First-principles data

Within r2SCAN, SrCdCu$_{4}$O$_{6}$ (Pmm2) (biaxially strained by +2.4% in the (001) plane) is found to have a softest optical mode frequency at q = 0 (negative if unstable) of 53.01 1/cm.
KAsF<sub>4</sub> (No. 5) (-0.75% biaxial strain in the (001) plane) was studied in r2SCAN (remark: without LO-TO splitting), where its highest-frequency Γ mode without LO–TO splitting equals 619 1/cm.
hcp Fe was studied in PBEsol, where its mean density of states in a window of roughly ±0.4 eV centred on E<sub>F</sub> equals 1.254 states/eV per atom and its largest normal-mode wavenumber at the simulation cell's Brillouin-zone center equals 347.6 1/cm.
Zn<sub>3</sub>LaMg<sub>2</sub> (No. 191) was studied in PBEsol, where its ab-plane ρ × λ equals 18.39 10⁻¹⁶ Ω m², its ρ<sub>0λ</sub> along c equals 11.65 10⁻¹⁶ Ω m², its isotropic Poisson ratio (VRH) equals 0.230, its speed of sound (longitudinal, polycrystalline) equals 4.526 km/s, its polycrystalline transverse sound velocity equals 2.682 km/s and its Debye temperature from elastic constants equals 326.7 K.
Within WC, Mo3W (Pm-3n) is found to have a mean density of states in a window of roughly ±0.2 eV centred on E<sub>F</sub> of 0.562 states/eV per atom.
Mo<sub>4</sub>W<sub>3</sub>Ta (No. 47) (+1.5% biaxial strain in the (100) plane) was studied in HISS, where its volume per atom equals 16.1 Å3/atom.
NbVFe (Imma) (+1.2% biaxial strain in the (010) plane) was studied in r2SCAN, where its cell parameter a equals 4.956 Å, its b equals 5.015 Å, its lattice parameter c equals 6.732 Å, its crystal density equals 7.927 g/cm³, its ⟨d<sub>NN</sub>⟩ equals 2.558 Å and its shortest Nb–neighbor distance in the first coordination shell equals 2.800 Å.
wurtzite ZnSe (-1.5% biaxial strain in the (10-10) plane) was studied in r2SCAN, where its static ε<sub>r</sub> equals 9.1. In experiments on unstrained ZnSe (F-43m), the static permittivity is 9.12 (300 K).
BiCaO<sub>3</sub> (No. 146) was studied in PBEsol, where its bulk modulus B equals 98 GPa.
Within LDA, BaTaO3 (Pm-3m) is found to have a mean density of states in a window of roughly ±0.4 eV centred on E<sub>F</sub> of 0.216 states/eV per atom.
Within HSE06, Ge<sub>2</sub>Zn<sub>3</sub>O<sub>5</sub> (No. 8) is found to have a ⟨d<sub>NN</sub>⟩ (Ge site, 4-fold coordination) of 2.228 Å.
Within rSCAN, BaNiAs (P-6m2) is found to have an E<sub>f</sub> of -0.77 eV per atom.